Calculated properties

Q: What does r2SCAN+U give for CoO2 (space group Pnnm, no. 58)?
A: The on-site magnetic moment m_Co is 0.22 μ_B and the on-site magnetic moment m_O is 0.36 μ_B.

Task: estimate the r2SCAN meta-GGA result for EuInPt4 (space group F-43m, no. 216).
Answer: volume dependence of the magnetic moment, ∂ln m/∂ln V 0.04 and incompressibility K 160 GPa

Task: estimate the r2SCAN meta-GGA result for Tb9Sb5O5 (space group P4/n).
Answer: formation energy -2.47 eV atom⁻¹

Task: estimate the r2SCAN meta-GGA result for Co3Ir3Mo2 (space group P-6m2, no. 187).
Answer: orbital-resolved DOS at EF for Mo 4d (eV⁻¹ per Mo atom) 0.46, orbital-resolved DOS at EF for Co 3d (eV⁻¹ per Co atom) 0.44 and orbital-resolved DOS at EF for Ir 5d (eV⁻¹ per Ir atom) 0.25

Task: estimate the r2SCAN meta-GGA result for Sn3Sr2 (space group Immm, no. 71).
Answer: Fermi-level DOS including spin-orbit effects 0.47 per eV per atom

Task: estimate the r2SCAN meta-GGA result for Ga2In4La3 (space group C2/m, no. 12).
Answer: mean Bader effective charge QB of La 1.44 e, mean Bader effective charge QB of In -0.71 e and mean Bader effective charge QB of Ga -0.75 e

Q: What does r2SCAN meta-GGA give for Pd3Ag4Au (space group Immm)?
A: The unscreened free-electron (Drude) plasma energy is 6.30 eV, the minimum unscreened ħω_p over polarizations is 6.02 eV, the localised surface plasmon Q factor (−ε1/ε2) for 633 nm light is 0.63, the percentage of solar radiation absorbed by an opaque slab is 32 %, the visible light transmittance of a 10 nm film is 33 % and the hyperbolic bandwidth is 0.00 eV.

Task: estimate the r2SCAN meta-GGA result for Sr3Mg2Zn (space group P4/mmm).
Answer: ε1 at 633 nm -5.8 and imaginary relative permittivity (2nk) at 633 nm 12

Q: What does r2SCAN meta-GGA give for AgC3Zr4 (space group P63/mmc, no. 194)?
A: The on-site magnetic moment m_Ag is 0.08 μ_B.

Task: estimate the HSE06 hybrid DFT result for CoCl2·2H2O (space group C2/m, no. 12).
Answer: maximum magnitude of the atomic-sphere moment μ(Co) 2.59 μ_B
Experiment gives it an ordered moment of 3.3 μB (single crystal, for Co, neutron diffraction).

Q: What does r2SCAN meta-GGA give for TbNiAl4 (space group Cmcm)?
A: The average interband ε₂ between 800 and 2500 nm is 37.

Task: estimate the HSE06 hybrid DFT result for BaS4W (space group P21/c, no. 14).
Answer: calculated minimum direct energy gap 2.56 eV, calculated band gap in the presence of spin-orbit coupling 2.55 eV and calculated minimum direct band gap with spin-orbit coupling 2.55 eV